Computed values

In4P3Sb (space group Amm2, no. 38) by PET-MAD-S 1.6+D3(BJ) (machine-learned potential) -> elastic Debye temperature 248.3 K
Na2LiNi3O6 (space group P-1), -1.5% biaxial strain in the (010) plane by PBEsol -> longest distance from Na to its first shell of neighbours 2.322 Å, strain normal to the (010) plane 1.319 %
Os4Al13 (space group C2/m, no. 12), -0.75% uniaxial strain along [100] by PBE -> longest distance from Al to its first shell of neighbours 3.338 Å, mean transverse strain 0.181 %
SnTaS4 (space group P2/m, no. 10) by PBE+D3(BJ) -> volume 21.3 Å³ per atom
NbScP2I2 (space group Pm, no. 6) by PBE+D3(BJ) -> bulk modulus 23 GPa
YC2 (space group P6/mmm) by PET-OMat-S (machine-learned potential) -> volume 10.1 Å³ per atom [lab value: YC2 (I4/mmm): volume 13.95 Å³/atom (diffraction)]
BiTe (space group P-3m1), +2.4% biaxial strain in the (0001) plane by PET-OMat-S+D3(BJ) (machine-learned potential) -> volume 34.4 Å³ per atom [lab value: unstrained BiTe (P-3m1): volume 33.94 Å³/atom (diffraction)]
LaSbIn2O6 (space group P-3m1, no. 164), at 3 GPa by PBEsol -> volume 14.7 Å³ per atom
Sn2ZrBa3O9 (space group P4/mmm, no. 123), +2.4% biaxial strain in the (001) plane by PBE -> energy relative to the unstrained cell 13.88 meV/atom, mean in-plane stress, positive in tension 6.236 GPa
Zn3CaO4 (space group Amm2, no. 38) by r²SCAN -> lattice constant a 3.382 Å, lattice constant b 7.854 Å, lattice constant c 8.256 Å, density 4.547 g/cm³, mean distance to the nearest neighbour 1.985 Å, shortest distance from O to its first shell of neighbours 1.943 Å
K2SiO3 (space group C2/c, no. 15), on the lattice of K2CO3 by rev-vdW-DF2 (remark: doubtful) -> hole mass (harmonic mean over directions) 2.572 m_e
Cr3Fe3Sn2 (space group P-6m2), -2% uniaxial strain along [0001] by PBE -> volume 14.1 Å³ per atom